[PBEsol] K3NaMoWO8 (P3m1), -0.5% strain applied along the [11-20] axis: calculated Eg = 4.6 eV
[HSE06] TiAuIn (F-43m): calculated Eg = 0.7 eV
[HSE06] YScIn2N4 (R-3m): calculated Eg = 3.1 eV
[HSE06] FeSi-type RuGe, -2% strain applied along the [001] axis (remark: doubtful): calculated Eg = 0.5 eV; vs expt.: unstrained RuGe (B20 cubic, P213): band gap 0.15 eV (ceramic, electrical resistivity)
[HSE06] AgAlS2 (C2), with the lattice vectors of AuAlS2: calculated Eg = 2.5 eV; vs expt.: unstrained AgAlS2 (I-42d): band gap 3.13 eV (single crystal, room-temperature gap)
[HSE06] MgZr3N (Pmmm), at 12 GPa: calculated Eg = 0.0 eV
[PBE0-1/3] LiThNSe (R-3m), sheared by +6.75% between the [11-20] and [1-100] axes: calculated Eg = 4.1 eV
[HSE06+D3(BJ)] ZrS2 (R-3m), +0.5% (0001) biaxial strain: calculated Eg = 1.5 eV; vs expt.: unstrained ZrS2 (1T octahedral layered, P-3m1): band gap 1.68 eV
[PBEsol] NiCu2Sn4 (C2/m), +1% strain applied along the [001] axis: calculated Eg = 0.0 eV
[mBJ] AlB2N2P (I-4m2), -3% uniaxial strain along [110]: calculated Eg = 2.0 eV
[TASK] NaLiBe2Sb2 (P-3m1): calculated Eg = 1.7 eV
[HSE12s] TiW6 (R-3m): calculated Eg = 0.0 eV
[HISS] VRuSi (I4mm): calculated Eg = 0.0 eV
[HSE06] Al5C3N (P6_3mc), +3% (10-10) biaxial strain, out-of-plane dimension fixed: calculated Eg = 1.4 eV; vs expt.: unstrained Al5C3N (alloy, P63/mmc): band gap 2.2 eV
[PBEsol] CaNiAgSi2 (F222): calculated Eg = 0.0 eV
[HISS] SnF2 (C2/m): calculated Eg = 3.4 eV
[AM05] ZnAl4As4S (R3m), +2.4% (0001) biaxial strain: calculated Eg = 1.3 eV
[B1WC] Bi6WO12 (R-3): calculated Eg = 3.4 eV
[HSE06+SOC] InMnGaF6 (P312), +3% biaxial strain in the (0001) plane: calculated Eg = 4.5 eV
[HSE06] MnFe2Si (Fm-3m), +0.8% (110) biaxial strain: calculated Eg = 0.0 eV
[HSE06] Al2In2AsBi3 (Pmm2): calculated Eg = 0.0 eV
[DD-RSH-CAM] Rb2K3AgO2Te (Pmm2): calculated Eg = 3.8 eV
[r²SCAN0] LiScSe2 (P-3m1), with the lattice vectors of LiScS2: calculated Eg = 2.4 eV
[GW (G0W0@HSE06)] SnSi2Ge (Cm): calculated Eg = 0.9 eV